First-principles data

Within mBEEF, 1T-Sc₂CCl₂ (P3̄m1) is found to have a theoretical smallest direct gap of 1.577 eV.
Within HSE06, Rb₂KAs (P6₃/mmc) (+1% (0001) biaxial strain) is found to have a theoretical band gap of 0.47 eV.
Within GGA-PBEsol, Cu₃SbSe₄ (I4̄2m) (uniaxial strain ε = +2% along [001]) is found to have a volume of 22.2 Å³/atom. In the lab, unstrained Cu3SbSe4 (I-42m) shows a volume of 22.59 Å³/atom (diffraction).
ordered Ta₀.₅Nb₀.₅WCo₄ (P3m1) was studied in PET-OMat-S (machine-learned potential), where its volume equals 12.3 Å³/atom.
FeIr₃Pd₃ (Cm) was studied in GGA-PBEsol (remark: not the ground state), where its theoretical band gap equals 0.00 eV.
YAu2Zn5 (Immm) was studied in PET-OMAD-S (machine-learned potential), where its shear modulus (Hill average) equals 29.58 GPa, its Young's modulus (Hill average) equals 80.46 GPa, its Poisson's ratio (Hill average) equals 0.360, its longitudinal speed of sound in a polycrystal equals 3.721 km/s, its transverse speed of sound in a polycrystal equals 1.741 km/s and its elastic Debye temperature equals 226.0 K.
ZnRuPd₆ (P4/mmm) was studied in MACE-MPA-0 (machine-learned potential), where its formation energy equals -0.08 eV/atom.
Within TPSS, ZrWS₃Se (Pm) (uniaxial strain ε = +4.5% along [001]) is found to have a density of states within about 0.2 eV of the Fermi level of 0.650 states/eV per atom.
Within mBEEF, Hf₂NbVN₄ (P1̄) (P1̄-ordered, unlike-pair fraction 80%) (remark: doubtful: it includes the strain energy of another functional's geometry) is found to have a formation energy of -1.48 eV/atom.
Within r²SCAN, MgCdCoAs₂O₈ (P1) (-0.8% (001) biaxial strain) is found to have a mean electron effective mass of 0.39 m_e.
Within rVV10, CSe₂ (carbon diselenide) (Pbcn) (P = 2 GPa) is found to have a volume of 24.7 Å³/atom.
Within GGA-PBEsol, MgRuIrSn (F4̄3m) is found to have an elastic constant C44 of 116.7 GPa, a Poisson's ratio (Hill average) of 0.274, a longitudinal speed of sound in a polycrystal of 5.245 km/s, a transverse speed of sound in a polycrystal of 2.926 km/s and an elastic Debye temperature of 389.9 K.
C13H9BrN2O2Te (P21/c) was studied in optPBE-vdW (remark: doubtful: it includes the strain energy of another functional's geometry), where its formation energy equals -0.08 eV/atom.
Within r²SCAN, Fe₂Pt (P3̄m1) (P = 5 GPa) is found to have a volume of 13.1 Å³/atom.
ordered AlP₀.₁₂₅As₀.₃₇₅Sb₀.₅ (C2) (uniaxial strain ε = -0.75% along [010]) was studied in r²SCAN, where its hole mass (harmonic mean over directions) equals 0.267 m_e, its energy relative to the unstrained cell equals 0.323 meV/atom and its uniaxial stress, positive in tension equals -0.525 GPa.
Co₃Cu₃Sn₂ (Pm) was studied in GGA-PBEsol, where its formation energy equals 0.04 eV/atom.
SnSiCo₆Ge₄ (P6/mmm) was studied in r²SCAN (remark: doubtful: it includes the strain energy of another functional's geometry), where its formation energy equals -0.09 eV/atom.
CuPt₄Ag₃ (P3m1) was studied in r²SCAN, where its theoretical band gap equals 0.00 eV.
C₄H₁₂Br₄CuN₂ (C2/c) (P = 12 GPa) was studied in HSE06+D3, where its lattice constant a equals 9.502 Å, its lattice constant b equals 6.207 Å, its lattice constant c equals 14.87 Å, its density equals 3.851 g/cm³, its mean distance to the nearest neighbour equals 1.332 Å and its shortest distance from N to its first shell of neighbours equals 1.028 Å.
Within GGA-PBEsol, Au6InSb (I4/mmm) is found to have a volume of 18.7 Å³/atom.
Within r²SCAN, TiIr₃SiGe (P6̄m2) is found to have a density of states within about 0.2 eV of the Fermi level of 0.809 states/eV per atom.
corundum-type Mg₄Ta₂O₉ (-1% (112̄0) biaxial strain) was studied in SevenNet-l3i5 (machine-learned potential), where its energy relative to the unstrained cell equals 1.856 meV/atom and its mean in-plane stress, positive in tension equals -2.697 GPa.
Within GGA-PBEsol, BaNb4O6 (P4/mmm) is found to have a volume of 12.9 Å³/atom.
Co4PtNi (P-6m2) was studied in LDA, where its net magnetic moment equals 1.31 μB/atom.